First-principles data

Ag₂SnAsP [#10], 1 + 1 superlattice by WC (remark: doubtful: the k-mesh, or the interpolation on it, may be too coarse) => near-Fermi-level density of states (DOS, window half-width ≈ 0.4 eV) 0.404 states/eV per atom
Ga₃AsSb₂ [#22] by DFT-HSE06 => average volume per atom 21.8 Å³/atom
zinc thiogallate [#111] by DFT-PBEsol => electron band mass 0.22 m₀
PdGa [Pm-3m] by DFT-PBEsol => average volume per atom 14.4 Å³/atom [experiment: PdGa (P213): volume 14.68 Å³/atom (295 K, diffraction)]
Y₄AgAuMg₂ [#123], 1 + 1 superlattice by DFT-r2SCAN => formation energy per atom -0.33 eV atom⁻¹
Zn₂SnPbPBi₂Sb [#1], 1 + 1 superlattice by PET-OMat-S (machine-learned potential) => Hill shear modulus 16.93 GPa, E_VRH 44.29 GPa, frequency of the highest optical mode at Γ in the computed cell 305.6 cm-1, Poisson's ratio (Hill) 0.308, isotropic aggregate VP 3.042 km/s, transverse acoustic velocity vT in polycrystalline form 1.602 km/s
PdTeSe [P3m1], 1 + 1 superlattice by PBEsol+DMFT => theoretical energy band gap 0.00 eV
ScInSe₂ [#160] by DFT-PBEsol => average volume per atom 24.3 Å³/atom
AgCuAuBr₄ [#82] by DFT-PBEsol => near-Fermi-level density of states (DOS, window half-width ≈ 0.4 eV) 0.776 states/eV per atom
Sc₄BC [#74], 1 + 1 superlattice by AM05 => near-Fermi-level density of states (DOS, window half-width ≈ 0.4 eV) 0.998 states/eV per atom
KNaCu₂Se₂ [#164] by DFT-HSE06 => hole effective mass mh* harmonically averaged over directions 0.273 m₀
ordered Rb₀.₅K₀.₅O [#12], 2 + 2 superlattice by DFT-PBEsol => Hill shear modulus 14.48 GPa, E_VRH 38.03 GPa, median optical transition energy 9.350 eV, Poisson's ratio (Hill) 0.314, isotropic aggregate VP 4.058 km/s, transverse acoustic velocity vT in polycrystalline form 2.115 km/s